Simulation summary

Calculations on triclinic P4SeO7 in P-1 (at a pressure of 2 GPa) with TASK (remark: doubtful) yield a hole effective mass mh* harmonically averaged over directions of 2.285 m_0. With rev-vdW-DF2, we obtain for orthorhombic Mn2SnPb3 in Fmm2 (-1.2% (001) biaxial strain) a total magnetic moment per atom of 0.88 μB per atom. Calculations on tetragonal Nd2Ni4AlSi3 in P-4m2 with PET-OMat-S (machine-learned potential) yield a mean atomic volume of 15.9 Å³/atom. Calculations on trigonal Ru2AgCu5 in P3m1 with LAK yield a mean atomic volume of 13.8 Å³/atom. Calculations on Li8Cu in I4/mmm with PBEsol yield a density of states within about 0.2 eV of the Fermi energy of 0.467 states/eV per atom. Calculations on a two-dimensional structure of Ge2Bi2Se5 (biaxially strained in plane by -0.5%) with TPSS yield an average electron effective mass of 0.12 m_0. Calculations on tetragonal RbMnCl3 in P4/mbm (uud spin arrangement) with LDA yield a total magnetic moment per atom of 0.33 μB per atom. Calculations on In4AlPSb4 in R3m with PBEsol yield a mean atomic volume of 31.6 Å³/atom. With PBEsol, we obtain for orthorhombic W5CoRu5Pt in Imm2 a ΔEf of 0.00 eV/atom. Calculations on rhombohedral GaS in R-3m (+1% (10-10) biaxial strain) with HSE06+D3 yield a calculated electronic band gap of 2.58 eV. Experimentally, GaS (3-layer polytype, R-3m) has a band gap of 2.55 eV (film, room-temperature photoluminescence). With HSE06, we obtain for Mn2AlB2 MAB phase in Cmmm (+2.4% biaxial strain in the (001) plane, other dimensions held) (remark: doubtful: the cell isn't fully relaxed) a calculated electronic band gap of 0.00 eV. In experiments on unstrained Mn2AlB2 (Cmmm), the band gap is 0 eV (metallic, no gap). With WC, we obtain for NaZn4As3 in R-3m (+1.6% uniaxial strain along [11-20], other dimensions held) a density of states within about 0.2 eV of the Fermi energy of 0.024 states/eV per atom. Calculations on Ag2SiSeTe2 in Cmc21 (-0.8% biaxial strain in the (100) plane) with r2SCAN yield a distance from silicon to the furthest atom in its first coordination sphere of 2.473 Å and a strain perpendicular to the (100) plane of 0.958 %. Calculations on ScInSe2O8 in P-3m1 with mTASK yield a calculated electronic band gap of 4.12 eV. With r2SCAN+D3(BJ), we obtain for VOBr3 in Aem2 a length of lattice vector a of 8.357 Å, a lattice parameter b of 11.38 Å, a unit-cell parameter c of 6.530 Å, a density of 3.281 g/cm^3 and a ⟨dNN⟩ of 2.000 Å. With HSE06, we obtain for orthorhombic IrAsTe in Pca21 (uniaxial strain ∥ [010]: -2.25%) a distance from tellurium to the furthest atom in its first coordination sphere of 2.633 Å and an average Poisson strain of 0.400 %.